| Crystal | Symmetry | measured | Method | Remark | Highest Γ-point phonon frequency [cm-1] |
|---|---|---|---|---|---|
| SiP2O7 | P21/c | SiP2O7 (cubic, Pa-3): highest zone-centre phonon 1234 cm⁻¹ (polycrystal, Ag mode, Raman spectroscopy) | DFT (r2SCAN) | without LO-TO splitting | 1294 |
| CaMg4S5 | C2/m | - | DFT (r2SCAN) | without LO-TO splitting | 326 |
| La6Cu6O17 | P312 | - | DFT (r2SCAN) | without LO-TO splitting | 675 |
| Ba3Y4O9 | R32 | - | DFT (r2SCAN) | without LO-TO splitting | 663 |
| Bi2ScGaO6 | P21/c | - | DFT (r2SCAN) | has imaginary modes; without LO-TO splitting | 642 |
| AgSc5Se8 | F-43m | - | r2SCAN+rVV10 | without LO-TO splitting | 303 |
| Ba5B4O10F2 | C2/c | - | DFT (r2SCAN) | without LO-TO splitting | 1398 |
| CaCu2F6 | C2/m | - | DFT (r2SCAN) | without LO-TO splitting | 510 |
| AgP2 | P21/c | - | DFT (r2SCAN) | without LO-TO splitting | 473 |
| In3AsTeSe2 | Cm | - | r2SCAN+rVV10 | without LO-TO splitting | 235 |
| Sr2As6O11 | P1 | - | DFT (r2SCAN) | without LO-TO splitting | 858 |
| Sr2HfZrO6 | Fm-3m | - | DFT (r2SCAN) | has imaginary modes; without LO-TO splitting | 867 |
| orthorhombic NaClO4 | Cmcm | - | DFT (r2SCAN) | without LO-TO splitting | 1161 |
| PdSi3P4 | I-42m | - | DFT (r2SCAN) | without LO-TO splitting | 500 |
| CaCu3Cr2Sb2O12 | Pn-3 | - | r2SCAN+U | without LO-TO splitting | 724 |
| TiAl2 | I41/amd | - | DFT (r2SCAN) | without LO-TO splitting | 371 |
| Ca2MnInO5 | P21 | - | r2SCAN+U | without LO-TO splitting | 643 |
| MgIn2TiO6 | R3 | - | DFT (r2SCAN) | without LO-TO splitting | 676 |
| As2O2Cl6 | P21/c | - | r2SCAN+rVV10 | without LO-TO splitting | 784 |
| SbPO4 | P21/m | highest zone-centre phonon 1053 cm⁻¹ (monoclinic layered, powder, 300 K, Raman scattering) | r2SCAN+rVV10 | without LO-TO splitting | 1106 |
| KHo2CuSe4 | Cmcm | - | r2SCAN+rVV10 | without LO-TO splitting | 215 |
| C7H3N2NaO6 | P3121 | - | r2SCAN+rVV10 | without LO-TO splitting | 3246 |
| BiInS | C2/m | - | r2SCAN+rVV10 | without LO-TO splitting | 266 |
| ZnPdPt2O6 | Cmmm | - | DFT (r2SCAN) | without LO-TO splitting | 732 |